{"formula": "B1 CaO", "experiment": "static permittivity = 11.1 (infrared dielectric response)", "xc": "DFT (r2SCAN)", "static ε_r": 14}
{"formula": "zinc scandium gallium oxide (Zn2ScGa3O8)", "sg": "#166", "case": "on the lattice of Zn2AlGa3O8", "xc": "DFT-PBEsol", "static ε_r": 11}
{"formula": "sodium aluminum telluride (NaAlTe2)", "sg": "#5", "xc": "DFT-PBEsol", "static ε_r": 5}
{"formula": "hafnium tin oxide (HfSn3O8)", "sg": "#115", "case": "-1.5% uniaxial strain along [001], other dimensions held", "xc": "DFT-PBEsol", "static ε_r": 10}
{"formula": "delafossite CuAlO2", "sg": "R-3m", "case": "+2% biaxial strain in the (10-10) plane", "experiment": "unstrained CuAlO2 (R-3m): static permittivity = 9.3 (single crystal, in the basal plane, infrared reflectance and fringe fit)", "xc": "DFT (r2SCAN)", "static ε_r": 9}
{"formula": "potassium lithium oxide (KLiO)", "sg": "#129", "xc": "DFT-PBEsol", "static ε_r": 10}
{"formula": "copper silver vanadium oxide (CuAgV2O6)", "sg": "#146", "xc": "DFT-PBEsol", "remark": "doubtful", "static ε_r": 32}
{"formula": "barium nickel fluoride (BaNiF6)", "sg": "#148", "xc": "DFT (r2SCAN)", "static ε_r": 10}